Simulation summary

Tl$_{2}$Ga$_{2}$Se$_{3}$Te (#160); r²SCAN+D3(BJ); lattice parameter along the a axis: 3.989 Å; unit cell dimension c: 49.94 Å
Ti$_{4}$N$_{4}$Cl$_{3}$Br (#42); r²SCAN+D3(BJ); lattice parameter along the a axis: 6.550 Å; lattice parameter b: 7.833 Å; unit cell dimension c: 15.92 Å; ρ: 3.526 g cm⁻³; nearest-neighbor distance averaged over all atoms: 2.155 Å; average layer-to-layer distance: 7.962 Å
CsRb$_{3}$As$_{4}$O$_{8}$ (#6); DFT-PBEsol (remark: doubtful); orientationally averaged effective hole mass (harmonic average): 3.707 m0
TiCuAl$_{2}$ (#123); DFT-PBEsol; D(E) averaged from about 0.2 eV below to about 0.2 eV above E$_{F}$: 0.550 states/eV per atom; Fermi-surface average of v$_{F}$: 3.761 10⁵ m/s
gallium(III) phosphide (GaP) (#166), neutral V$_{\mathrm{P}}$ center, biaxial ε$_{∥}$ = +0.75% on (0001), 28 atoms/cell; DFT-PBEsol; mean outward relaxation of the nearest neighbours around the defect: -0.230 Å; max. displacement of host atoms: 0.460 Å
Ge$_{7}$Si$_{3}$ (#8); DFT-PBEsol; lattice parameter along the a axis: 6.868 Å; lattice parameter b: 3.964 Å; unit cell dimension c: 16.34 Å
VPtNi(010) surface (#44), t$_{film}$ = 3.7 Å; RPBE; D(E) averaged from about 0.2 eV below to about 0.2 eV above E$_{F}$: 2.093 states/eV per atom
TaSiAs (#129), neutral B$_{\mathrm{i}}$ center, biaxial ε$_{∥}$ = +1% on (001), 24 atoms/cell; DFT-PBEsol; D(E) averaged from about 0.4 eV below to about 0.4 eV above E$_{F}$: 0.247 states/eV per atom
epsilon-indium monoselenide; DFT (LDA) (remark: doubtful: the gap is so narrow that the bands may be crossed or inverted); theoretical min. direct gap: 0.085 eV; vs observed: band gap 1.31 eV (4 K, near-band-edge photoluminescence peak)
Al2PSb (R3m), (11-20) surface, 10.3 Å film; DFT (LDA); ionization energy: 5.16 eV
carobbiite (potassium fluoride), (001) slab, t$_{film}$ = 13.5 Å; PBE0@PBE; electron affinity χ: 0.40 eV
Ga$_{5}$AlAs$_{6}$ (#156), neutral Ga$_{\mathrm{As}}$ center (site 2 of 6), 36-atom supercell, referenced to the pure elements; DFT-PBE (remark: doubtful); ΔE$_{f}$: 2.14 eV